Computed values

Calculations on MgZnO2 in P4/mmm (-3% biaxial strain in the (001) plane) with PET-OMat-S+D3(BJ) (machine-learned potential) (remark: without LO-TO splitting) yield a highest optical phonon frequency at Γ of 479 cm-1. With CHGNet 0.3.0 (machine-learned potential), we obtain for In3AlSbAs3 in P3m1 (remark: without LO-TO splitting) a highest optical phonon frequency at Γ of 208 cm-1. Calculations on Ga2SeS in R3m with LDA (remark: without LO-TO splitting) yield a highest optical phonon frequency at Γ of 340 cm-1. As measured, GaSe0.5S0.5 (alloy, layered hexagonal, P63/mmc) has a highest zone-centre phonon of 340 cm⁻¹ (Raman spectroscopy). With vdW-DF-cx, we obtain for SnZnS2 in P4mm (remark: without LO-TO splitting) a highest optical phonon frequency at Γ of 296 cm-1. With CHGNet 0.3.0 (machine-learned potential), we obtain for L10 NiFe in P4/mmm (remark: without LO-TO splitting) a highest optical phonon frequency at Γ of 155 cm-1. Calculations on CaHfFe4 in F-43m with MACE-MPA-0 (machine-learned potential) (remark: without LO-TO splitting) yield a highest optical phonon frequency at Γ of 237 cm-1. Calculations on Al3As2Sb in P3m1 with PBEsol (remark: without LO-TO splitting) yield a highest optical phonon frequency at Γ of 373 cm-1. Calculations on Fe2PtCo in Pmmm with EAM (force field) (remark: without LO-TO splitting) yield a highest optical phonon frequency at Γ of 281 cm-1. With revPBE, we obtain for Ni2OSe in R-3m (remark: without LO-TO splitting) a highest optical phonon frequency at Γ of 259 cm-1. Calculations on InAuTe in P63/mmc with PET-OMat-S (machine-learned potential) (remark: without LO-TO splitting) yield a highest optical phonon frequency at Γ of 119 cm-1. With r²SCAN, we obtain for Zn2SSe in R3m (remark: without LO-TO splitting) a highest optical phonon frequency at Γ of 333 cm-1. With r²SCAN, we obtain for Ba2GaTaO6 in P4/mmm (remark: without LO-TO splitting) a highest optical phonon frequency at Γ of 707 cm-1. With PBEsol, we obtain for lithium tantalate in Cmcm (-2% biaxial strain in the (100) plane) (remark: without LO-TO splitting) a highest optical phonon frequency at Γ of 893 cm-1. Calculations on SrPbZr2O6 in I-42m (+3% biaxial strain in the (001) plane) with PBEsol (remark: without LO-TO splitting) yield a highest optical phonon frequency at Γ of 784 cm-1. With PET-OMAD-S (machine-learned potential), we obtain for InGaPSb in R3m (-0.5% biaxial strain in the (0001) plane) (remark: without LO-TO splitting) a highest optical phonon frequency at Γ of 331 cm-1. Calculations on wurtzite indium nitride with PBE (remark: without LO-TO splitting) yield a highest optical phonon frequency at Γ of 544 cm-1. When InN (F-43m) is measured, the highest zone-centre phonon is 457 cm⁻¹ (film, Raman scattering). Calculations on W3MoO12 in Pmm2 with PET-OMat-S (machine-learned potential) (remark: without LO-TO splitting) yield a highest optical phonon frequency at Γ of 988 cm-1. Calculations on Ca2TiSiO6 in P4/mmm with rigid-ion Morse (force field) (remark: without LO-TO splitting) yield a highest optical phonon frequency at Γ of 824 cm-1. With SevenNet-l3i5 (machine-learned potential), we obtain for Ta2TiCo9 in P-3m1 (remark: without LO-TO splitting) a highest optical phonon frequency at Γ of 274 cm-1. With MACE-MPA-0 (machine-learned potential), we obtain for calcium orthogermanate in P63mc (remark: without LO-TO splitting) a highest optical phonon frequency at Γ of 913 cm-1. Calculations on Al2Ru in P-3m1 with revPBE (remark: without LO-TO splitting) yield a highest optical phonon frequency at Γ of 343 cm-1. Calculations on yttrium indium oxide in R32 with PBE (remark: without LO-TO splitting) yield a highest optical phonon frequency at Γ of 560 cm-1. When YInO3 (P63cm) is measured, the highest zone-centre phonon is 611 cm⁻¹ (powder, 295 K, Raman). With PBEsol, we obtain for lanthanum yttrium oxide in R3c (remark: without LO-TO splitting) a highest optical phonon frequency at Γ of 589 cm-1. With PET-OMAD-S (machine-learned potential), we obtain for RbTi2CP in P4mm (remark: without LO-TO splitting) a highest optical phonon frequency at Γ of 564 cm-1. With PBE, we obtain for lutetium fluoride in P-3m1 (-3.6% uniaxial strain along [0001]) (remark: without LO-TO splitting) a highest optical phonon frequency at Γ of 538 cm-1. Experiment gives unstrained LuF3 (Pnma) a highest zone-centre phonon of 528 cm⁻¹ (295 K, polarized Raman). Calculations on Sr3SnTiO7 in I4mm with rigid-ion Morse (force field) (remark: without LO-TO splitting) yield a highest optical phonon frequency at Γ of 786 cm-1. Calculations on ZrSi5N8 in Pm with PET-MAD-S 1.6 (machine-learned potential) (remark: without LO-TO splitting) yield a highest optical phonon frequency at Γ of 1129 cm-1. With revPBE, we obtain for NiRu2Zn in P4/mmm (remark: without LO-TO splitting) a highest optical phonon frequency at Γ of 245 cm-1. With SevenNet-l3i5 (machine-learned potential), we obtain for GeTi3C3Sn in Pmmm (remark: without LO-TO splitting) a highest optical phonon frequency at Γ of 531 cm-1. Calculations on cotunnite-type calcium fluoride with PBE (remark: without LO-TO splitting) yield a highest optical phonon frequency at Γ of 404 cm-1. Measurements on CaF2 (fluorite, Fm-3m) find a highest zone-centre phonon of 323 cm⁻¹ (single crystal, 300 K, Raman spectroscopy). Calculations on In4GaAs5 in R3m with PBEsol (remark: without LO-TO splitting) yield a highest optical phonon frequency at Γ of 246 cm-1. Experiment gives In0.8Ga0.2As (alloy, F-43m) a highest zone-centre phonon of 250 cm⁻¹ (far-infrared reflectivity). With PET-MAD-S 1.6 (machine-learned potential), we obtain for Hf2Ti3NbN6 in C2/m (remark: without LO-TO splitting) a highest optical phonon frequency at Γ of 600 cm-1.